We ran PBE on ordered In0.5Ga0.5Bi (P4/mmm) (+1.5% biaxial strain in the (001) plane) and found that its strain component in the direction normal to (001) is -1.726 %.
We ran SevenNet-0+D3(BJ) (machine-learned potential) on cadmium hafnium tin oxide (Cd2HfSnO6) (C2/m) and found that its enthalpy of formation is -2.1 eV atom⁻¹.
When indium aluminum oxide (InAlO3) (R-3c) (on the lattice of YAlO3) is calculated with HSEsol, the theoretical bandgap energy is 3.4 eV.
We ran PBE+D3(BJ) on ordered BiSbS1.5Se1.5 (R3m) (+0.5% uniaxial strain along [1-100]) and found that its atomic volume is 26 Å³ per atom.
When SnSi7C8 (P3m1) is calculated with PET-OMat-S+D3(BJ) (machine-learned potential), the K_0 is 202 GPa.
When cubic SrTiO3 (Pm-3m) is calculated with LAK, the min. optical phonon freq. at Γ (imag. as negative) is -97.58 cm-1.
When tantalum phosphide (TaP) (P-6m2) is calculated with PET-OMAD-S (machine-learned potential), the enthalpy of formation is -1.0 eV atom⁻¹.
We ran PBEsol on MgZn3O4 (Pm) (+0.75% biaxial strain in the (010) plane) and found that its electron band mass is 0.19 m₀.
When PbCl2-type ThO2 is calculated with r2SCAN, the enthalpy of formation is -4.1 eV atom⁻¹. Experiment gives ThO2 (Fm-3m) a formation enthalpy of -1222 kJ/mol (298 K).
When HfTa3Se5O3 (Pmm2) is calculated with SevenNet-l3i5 (machine-learned potential), the enthalpy of formation is -1.4 eV atom⁻¹.
We ran rigid-ion Morse (force field) on ordered Ni2Si0.5Ge0.5O4 (F-43m) (-1.5% biaxial strain in the (001) plane) and found that its ΔE vs. the undeformed cell is 4.490 meV/atom and its mean in-plane normal stress in the tension-positive convention is -5.035 GPa.
We ran r2SCAN on a sheet of CuO (on the lattice of SnO) and found that its density of states within about 0.4 eV of the Fermi energy is 0.444 states/eV per atom.
When lithium cadmium cobalt fluoride (LiCdCoF6) (P-31c) (spins alternating (0001) planes) is calculated with PBE, the theoretical bandgap energy is 0.0 eV.
When FeSi (P6/mmm) is calculated with PBEsol, the density of states within about 0.2 eV of the Fermi energy is 0.730 states/eV per atom, the spin polarization near E_F is -61.59 % and the highest spin magnetic moment among all atomic sites is 1.198 μ_B.
We ran LDA on intermetallic RhCo2Ni (Pmm2) (+2.4% uniaxial strain along [010]) and found that its net magnetization is 1.2 μB per atom.
We ran PBE on tetragonal SrC2 and found that its atomic volume is 19 Å³ per atom. In experiments on it, the volume is 19.09 Å³/atom (diffraction).
We ran SevenNet-0 (machine-learned potential) on lanthanum scandium aluminum oxide (La2ScAlO6) (P4/mmm) and found that its enthalpy of formation is -3.3 eV atom⁻¹.
When AgCu2In (P4/mmm) is calculated with LDA (remark: doubtful), the average Fermi velocity is 11.83 10⁵ m/s.
When NaCl-type HfC (-1.5% biaxial strain in the (110) plane) is calculated with PBE, the mass per unit volume is 12.81 g/cm^3, the mean nearest-neighbour (NN) spacing is 2.294 Å, the minimum distance from Hf to its nearest neighbors is 2.294 Å, the longest Hf bond length in the first coordination shell is 2.320 Å and the strain component in the direction normal to (110) is 0.791 %. In the lab, unstrained HfC (Fm-3m) shows a density of 12.7 g/cm³ (ceramic, 298 K).
We ran HSE06 on TiSiO4 (P2) and found that its theoretical bandgap energy is 5.3 eV.
We ran PBE on Mg2HfSiO6 (R3) (on the lattice of Mg2TiSiO6) and found that its isotropic shear modulus μ (Hill approximation) is 98.70 GPa, its E_Hill is 252.6 GPa, its stiffness matrix element C11 is 381.0 GPa, its stiffness matrix element C12 is 179.8 GPa and its stiffness matrix element C13 is 97.16 GPa.
When ordered AlP0.5As0.5 (P3m1) (+2% biaxial strain in the (0001) plane, other dimensions held) is calculated with HSE06@PBE, the theoretical minimum vertical band gap is 2.829 eV.
We ran PBEsol on intermetallic LiFe6Ga4 (R-3m) (-4.5% biaxial strain in the (0001) plane, other dimensions held) (remark: doubtful) and found that its ΔE vs. the undeformed cell is 77.31 meV/atom.
We ran HSEsol on a sheet of SnTeSe (remark: doubtful: the step to a band edge, which was taken from another method's bands, may not hold here) and found that its theoretical bandgap energy is 0.0 eV.
We ran rVV10 on titanium tin selenide (TiSnSe4) (P2/m) and found that its enthalpy of formation is -0.6 eV atom⁻¹.
We ran rev-vdW-DF2 on Ge5HfN8 (I-4) and found that its enthalpy of formation is -0.3 eV atom⁻¹.
We ran PBEsol on LiScAuSn (F-43m) and found that its atomic volume is 18 Å³ per atom.
We ran r2SCAN on cubic SbK3 (Fm-3m) and found that its atomic volume is 38 Å³ per atom. Experiment gives it a volume of 38.29 Å³/atom (diffraction).
We ran PET-OMAD-S (machine-learned potential) on TiHfCN (R3m) (-1.5% uniaxial strain along [0001]) and found that its ΔE vs. the undeformed cell is 2.851 meV/atom and its uniaxial stress σ (positive in tension) is -5.668 GPa.
We ran PBEsol on a sheet of HfZrS4 (+3% biaxial strain in its plane) and found that its mean normal membrane stress (tension positive) is 2.534 N/m.
When Ba2ZnMoO6 (Fm-3m) (at 4 GPa) is calculated with PBE (remark: doubtful), the min. optical phonon freq. at Γ (imag. as negative) is 119.0 cm-1.
We ran revPBE on RuCo5 (P2/m) (+1% uniaxial strain along [010], other dimensions held) and found that its net magnetization is 1.5 μB per atom.